[DFT (PBEsol)] trigonal Al6P5N in P31m: elastic constant C13 = 51.88 GPa, elastic constant C33 = 196.4 GPa, elastic constant C44 = 39.97 GPa, Poisson's ratio (Hill average) = 0.286, Vickers hardness (empirical estimate) = 7.447 GPa, longitudinal speed of sound in a polycrystal = 8.108 km/s
[PBE+D3] cubic cesium lead chloride in Pm-3m, in the CsHgCl3 lattice: shear modulus (Hill average) = 15.79 GPa, Young's modulus (Hill average) = 43.11 GPa, elastic constant C11 = 118.4 GPa, elastic constant C12 = 20.49 GPa, elastic constant C44 = 5.58 GPa; vs expt.: unstrained CsPbCl3 (Pm-3m): C44 = 5.04 GPa (by ultrasound); unstrained CsPbCl3 (cubic perovskite, Pm-3m): shear modulus = 5.67 GPa (single crystal, 323 K, isotropic Hill average from single-crystal elastic constants, ultrasonic pulse)
[r²SCAN+rVV10] rhombohedral CdZnSn2O6 in R3, R3 ordered phase, 50% dissimilar pairs: energy relative to the R3 order with 46% unlike pairs = 53.37 meV/atom
[DFT (PBEsol)] Al3Ga2N3As2 in Cm: density of states within about 0.2 eV of the Fermi level = 0.176 states/eV per atom
[PBE+SOC] InGa3N2As2 in Pm, at 12 GPa: density of states within about 0.2 eV of the Fermi level = 0.104 states/eV per atom
[PW91] Ba2LaNbO6 in C2/m, -2% biaxial strain in the (100) plane: calculated band gap = 3.2 eV
[WC] rhombohedral nickel subsulfide, -2.4% [11-20] uniaxial strain: density of states within about 0.2 eV of the Fermi level = 0.381 states/eV per atom, energy relative to the unstrained cell = 3.896 meV/atom, uniaxial stress, positive in tension = -3.936 GPa
[DFT (PBEsol)] rhombohedral AuSbO2 in R-3m: lattice constant a = 3.600 Å, lattice constant c = 18.20 Å, density = 8.555 g/cm³, mean distance to the nearest neighbour = 2.084 Å, shortest distance from O to its first shell of neighbours = 2.006 Å, longest distance from O to its first shell of neighbours = 2.006 Å
[PET-OMat-S (machine-learned potential)] orthorhombic W3Mo2 in Fmmm, ε_biax = +2% in the (001) plane: energy relative to the unstrained cell = 17.89 meV/atom, mean in-plane stress, positive in tension = 8.590 GPa
[DFT (PBEsol)] BaCo2As2 in I4/mmm, +4.5% biaxial strain in the (001) plane: strain normal to the (001) plane = -5.741 %
[EAM (force field)] orthorhombic TiTa in Cmmm, -2.4% strain along the [100] axis, no transverse cell relaxation (remark: without LO-TO splitting): top optical phonon = 255 cm-1
[DFT (PBE)] rhombohedral PbSnO2 in R3m, ε_biax = -1.5% in the (0001) plane: lattice constant a = 3.741 Å, lattice constant c = 18.55 Å, density = 7.933 g/cm³, mean distance to the nearest neighbour = 2.226 Å, shortest distance from Pb to its first shell of neighbours = 2.416 Å, longest distance from Pb to its first shell of neighbours = 2.416 Å